First-principles data

With PBE+D3(BJ)-ATM, we obtain for w-BN a lowest optical phonon at the zone centre (negative if imaginary) of 473.2 cm⁻¹, a mean electronic relative permittivity of 4.611, a long-wavelength refractive index (mean over directions) of 2.147 and a birefringence (extraordinary less ordinary index) of 0.037. As measured, BN (F-43m) has an electronic permittivity of 4.5. As measured, BN (hexagonal layered (hBN), P63/mmc) has a size of the birefringence of 0.9 (single crystal, at 250 nm, optically negative, imaging spectroscopic ellipsometry). As measured, BN (zincblende, F-43m) has a refractive index of 2.117 (visible range).
With GGA-PBE, we obtain for monoclinic Hf$_5$N$_8$Nb$_3$ (P2/m, No. 10) (uniaxial [100] strain of -1.5%) a longest distance from N to its first shell of neighbours of 2.347 Å and a mean transverse strain of 0.437 %.
Calculations on tetragonal CdMg$_6$O$_8$Zn (P4/mmm, No. 123) (+2% [001] uniaxial strain, lateral dimensions fixed) with GGA-PBEsol (remark: doubtful) yield a hole mass (harmonic mean over directions) of 0.632 m_e.
Calculations on rock-salt BaS (Fm-3m) with AM05 yield a calculated band gap of 2.3 eV. As measured, it has a band gap of 3.78 eV.
Calculations on CuCoNi2 (F-43m) with r²SCAN (remark: doubtful: it includes the strain energy of another functional's geometry) yield a formation energy of 0.1 eV per atom.
Calculations on orthorhombic Si$_2$TaTi (Pmmm, No. 47) (constrained to the TiVSi$_2$ lattice) with PW91 yield a density of states within about 0.2 eV of the Fermi level of 0.538 states/eV per atom and a mean Fermi velocity of 5.217 10⁵ m/s.
With SCAN, we obtain for rhombohedral MgOs$_2$ScY$_4$ (R-3m, No. 166) a density of states within about 0.2 eV of the Fermi level of 0.680 states/eV per atom.
Calculations on orthorhombic Cd$_4$PbSe$_5$ (Imm2, No. 44) with MACE-MPA-0 (machine-learned potential) yield a formation energy of -0.6 eV per atom.
With PET-OMAD-S (machine-learned potential), we obtain for monoclinic AlGa$_2$InSb$_4$ (Pm, No. 6) an elastic Debye temperature of 233.8 K.
Calculations on NbV (Pm-3m) with MACE-MPA-0 (machine-learned potential) (remark: without LO-TO splitting) yield a highest zone-center phonon of 205 cm⁻¹.
Calculations on cubic CdCu (Pm-3m, No. 221) (under biaxial strain of +1.5% in the (001) plane) with LAK yield a density of states within about 0.2 eV of the Fermi level of 0.262 states/eV per atom, a mean Fermi velocity of 14.39 10⁵ m/s and a mean in-plane stress, positive in tension of 0.814 GPa.
With SevenNet-0+D3(BJ) (machine-learned potential), we obtain for Sr2HfSnO6 (I4/m) a formation energy of -3.0 eV per atom.